{"compound": "rhombohedral Bi₂Se₂S", "space_group": "R3m", "method": "rev-vdW-DF2", "calculated smallest direct gap [eV]": 0.440}
{"compound": "tetragonal carbon dioxide (CO₂)", "space_group": "P4₂/mnm", "system": "under an applied pressure of 2 GPa", "method": "HSE06", "calculated smallest direct gap [eV]": 9.233}
{"compound": "Hg2TeS", "space_group": "P1", "system": "+3.6% uniaxial strain along [100]", "method": "GW (G₀W₀@r2SCAN)", "calculated smallest direct gap [eV]": 1.548}
{"compound": "trigonal CaH₂Te₂", "space_group": "P-3m1", "method": "HISS", "calculated smallest direct gap [eV]": 3.534}
{"compound": "tetragonal CHN", "space_group": "I4mm", "system": "under an applied pressure of 2 GPa", "method": "HSE06+D3", "calculated smallest direct gap [eV]": 8.147, "median energy of the optical transitions [eV]": 11.31}
{"compound": "triclinic C₅H₆N₂O₅", "space_group": "P-1", "method": "HSE06+D3", "calculated smallest direct gap [eV]": 3.837}
{"compound": "rhombohedral cesium hexafluorotantalate (CsTaF₆)", "space_group": "R-3m", "method": "HSE06", "calculated smallest direct gap [eV]": 8.610, "median energy of the optical transitions [eV]": 14.89}
{"compound": "trigonal TiZr₂S₂Se₄", "space_group": "P3m1", "system": "biaxial ε_∥ = +2%, (0001) plane", "method": "rVV10", "remark": "doubtful: the gap is so narrow that the bands may be crossed or inverted", "calculated smallest direct gap [eV]": 0.234}
{"compound": "tetragonal Na₄TeO₅", "space_group": "I4", "system": "biaxial ε_∥ = +0.5%, (110) plane", "method": "TPSSh", "calculated smallest direct gap [eV]": 3.214}
{"compound": "monoclinic C₂H₄N₂O₂", "space_group": "P2₁/c", "system": "under an applied pressure of 3 GPa", "method": "DD-RSH-CAM", "calculated smallest direct gap [eV]": 6.767}
{"compound": "PbZnTe2", "space_group": "I-42d", "method": "HSE06", "calculated smallest direct gap [eV]": 1.931, "hole mass (harmonic mean over directions) [m_e]": 0.555}
{"compound": "rhombohedral TaLaMg₂O₆", "space_group": "R-3", "system": "+1% strain applied along the [11-20] axis", "method": "PBEsol", "calculated smallest direct gap [eV]": 4.250}
{"compound": "monoclinic MoPb₃O₆", "space_group": "C2/m", "system": "biaxial ε_∥ = -1%, (001) plane", "method": "HSE06", "calculated smallest direct gap [eV]": 2.002, "median energy of the optical transitions [eV]": 5.986, "energy relative to the unstrained cell [meV/atom]": 1.497, "mean in-plane stress, positive in tension [GPa]": -1.408}
{"compound": "hexagonal ordered Ga₀.₅Al₀.₅S", "space_group": "P-6m2", "method": "B1WC", "calculated smallest direct gap [eV]": 3.133}
{"compound": "monoclinic zinc orthovanadate (Zn₃V₂O₈)", "space_group": "C2/m", "method": "r2SCAN", "calculated smallest direct gap [eV]": 3.196, "expt.": "Zn3V2O8 (Cmce): band gap = 2.96 eV (powder, UV-vis absorption edge with integrating sphere)"}
{"compound": "CsKPdSe2", "space_group": "Imm2", "method": "DD-RSH-CAM+SOC", "calculated smallest direct gap [eV]": 3.040}